DFT results

crystal	symmetry	system	method	mean atomic volume [Å³ per atom]	measured
CuAu-I ordered InGaAs2	P-4m2	-1.5% uniaxial strain along [110]	PBE+D3(BJ)	25.9	-
WMoS2Se2	Cm, #8	-1.5% isotropic strain within the (100) plane	PET-OMAD-S+D3(BJ) (machine-learned potential)	17.2	-
BaCdSb2	I4/mmm, #139	-4.5% isotropic strain within the (001) plane	PET-OMAD-S (machine-learned potential)	29.3	-
HfSi3O8	P2/m, #10	-	DFT-PBEsol	8.9	-
Al2AsSb	R3m	+0.75% biaxial strain in the (0001) plane	DFT-PBE	27.1	-
InGaNAs	R3m	+1% biaxial strain in the (11-20) plane	DFT-PBEsol	18.8	-
Hf5CN4	R-3m, #166	-1.5% strain applied along the [1-100] axis	PET-MAD-S 1.6 (machine-learned potential)	11.7	-
CSn3	P-4m2	-	DFT-PBE	25.4	-
KYHf2O6	P4/mmm	-	MACE-MPA-0 (machine-learned potential)	13.7	-
InNaO	P4/mmm, #123	-	DFT-PBE	17.9	-
Si3Ge2Sn	P3m1	+2.25% uniaxial strain along [1-100]	DFT (LDA)	22.6	-
Ga2AlNAs2	P3m1, #156	-	PET-MAD-S 1.6 (machine-learned potential)	18.4	-
ZrAl3-type Pd3In	I4/mmm	started as I4/mmm (form 1)	DFT-r2SCAN	16.0	-
HfZrGa	Ima2, #46	-	DFT (LDA)	18.9	-
Ge2BiSbTe5	R3m, #160	-	rev-vdW-DF2	31.3	-
Pb3SnO4	Pm, #6	-	rev-vdW-DF2	19.2	-
PdNiGe2	P21/m	-1.5% biaxial strain in the (001) plane	DFT (LDA)	14.0	-
ordered Zr0.5Ti0.5O2	Cmmm, #65	+3% strain applied along the [001] axis	rigid-ion Morse (force field)	11.8	-
Hf2ZrSnO8	P1	+0.8% uniaxial strain along [001]	DFT-PBEsol	11.6	-
ordered ZnS0.4Se0.6	I-4m2, #119	+1.5% isotropic strain within the (100) plane	DFT-PBE	22.6	-
MgZnO2	P-6m2	-	PBE+U	11.2	-
Ti3MoN2	Imm2, #44	-1.5% strain applied along the [010] axis	DFT (LDA)	11.8	-
ZrSiO4	Cmmm, #65	under 6 GPa pressure	rigid-ion Morse (force field)	10.3	ZrSiO4 (I41/amd) at ambient pressure: volume = 10.90 Å³/atom (diffraction)
TiBiCo2O6	R3, #146	-	PET-OMat-S (machine-learned potential)	11.3	-